| crystal | symmetry | system | functional | remark | result | experimental value |
|---|---|---|---|---|---|---|
| AgSc₃₁Se₃₂S₁₆ | C2/m | - | r2SCANh | - | magnetic moment 0.00 μB/atom | - |
| MoCoB | Pnma | - | r2SCAN+rVV10 | - | density 9.16 g/cm³; energy above competing phases 2 meV/atom; cohesive energy 6.16 eV/atom; states at Fermi level 0.26 per eV per atom | - |
| LaSc(BO₃)₂ | R3̄ | - | HSE | - | volume 11.8 Å³/atom | - |
| Cs2PbSe2 | P21/c | - | r2SCAN+rVV10 | - | volume 41.1 Å³/atom | - |
| Bi₅TiSi₅BO₂₁ | P1 | - | B3LYP | - | magnetic moment 0.00 μB/atom | - |
| W2Co3Si | P63/mmc | - | GGA-PBEsol | - | bulk modulus 314 GPa | - |
| La₆SnTe₇ | R3 | - | r2SCAN+rVV10 | - | bulk modulus 55 GPa | - |
| CaF₂ (100) | P4₂/mnm | - | r²SCAN | - | surface energy 0.67 J/m2 | CaF2 (fluorite, Fm-3m): surface energy 0.45 J/m² (controlled cleavage) |
| MgZr₃N₄ | Pm3̄m | face: (4 1 0) | r²SCAN | - | share of the equilibrium shape on {410} 0.0 % | - |
| NaLiMgGeSe₄ | I4̄ | - | r2SCAN+rVV10 | - | volume 24.9 Å³/atom | - |
| LiNi4CoO6 | C2/m | - | r2SCAN+rVV10 | - | shear modulus 105 GPa; Young's modulus 268 GPa | - |
| EuBi₆Ge₅Te₁₅ | P31m | - | r2SCAN+rVV10 | - | volume 31.9 Å³/atom | - |
| LaV2CP2 | P4/mmm | - | r²SCAN | - | bulk modulus 151 GPa | - |
| YBiO₄ | I4₁/amd | - | r²SCAN | - | computed band gap 0.00 eV | - |
| Yb₃SiO | Pnma | - | r2SCAN+rVV10 | - | bulk modulus 76 GPa | - |
| LaFe₄Co₅Si₄ | I4/mcm | - | r²SCAN | the magnetic order is undecided | magnetic moment 0.00 μB/atom | - |
| YTa₃O₉ | Pmc2₁ | - | r²SCAN | - | density 7.52 g/cm³; energy above competing phases 21 meV/atom; cohesive energy 7.41 eV/atom | - |
| WRe₂Rh₃ | Pmma | - | r²SCAN | - | magnetic moment 0.00 μB/atom | - |
| Cu₄Si₄As₄SeS₃ (100) | Pm | - | r²SCAN | - | surface energy 0.37 J/m2 | - |
| beta-TeO₂ | - | - | r2SCAN+rVV10 | - | volume 15.5 Å³/atom | volume 15.36 Å³/atom (diffraction) |
| BiZn₇O₃F₁₃ | P2₁ | - | r2SCAN+rVV10 | - | magnetic moment 0.00 μB/atom | - |
| ThZrO₄ | P2₁ | - | HSEsol | - | volume 12.8 Å³/atom | - |
| Cu₁₂Cd₆Sn₅MoTe₁₈Se₅Br | P1 | - | r2SCAN+rVV10 | - | bulk modulus 50 GPa | - |
| KSr4P2I3 | R-3m | Te on I's site | the study of a defect (r2SCAN, against HSE06's band edges, with one trapped carrier's self-interaction removed) | - | defect's formation energy in mid-gap, under the growth that favours it 0.17 eV; peak energy of the acceptor's emission 1.62 eV; defect's classical barrier to capture 2.03 eV | - |
| NiW4S8 | P21/m | - | HSE | - | computed band gap 0.90 eV | - |
| NiRhBi₄ (001) | P2₁/c | - | RPA, on RPBE's structures | - | adsorption energy of OH in the RPA 0.64 eV; adsorption energy of O in the RPA 1.16 eV; adsorption energy of O less that of OH in the RPA 0.52 eV | - |
| Ce₂Ta₂C₃ (0001) | R3̄m | - | r²SCAN | - | surface energy 0.71 J/m2 | - |
| NbPtSn | F4̄3m | - | r²SCAN | - | largest atomic moment 0.72 μB; magnetisation 0.19 T; size of the spin polarisation at Fermi level 93 %; lead of parallel spins over the best other order 49 meV per magnetic atom | - |
| Hf₂O₃Te | P2₁/c | - | r2SCAN+rVV10 | - | density 9.46 g/cm³; energy above competing phases 61 meV/atom; cohesive energy 7.15 eV/atom | - |
| NaB4C2N3 | C2/c | - | HSE | - | computed least direct gap 3.18 eV | - |
| MgTiTeO6 | P42nm | - | r²SCAN | - | formation energy -2.34 eV/atom | - |
| Li3Hf9Ni3Pd5PtAl3Sn6 | Cm | - | r²SCAN | - | formation energy -0.70 eV/atom | - |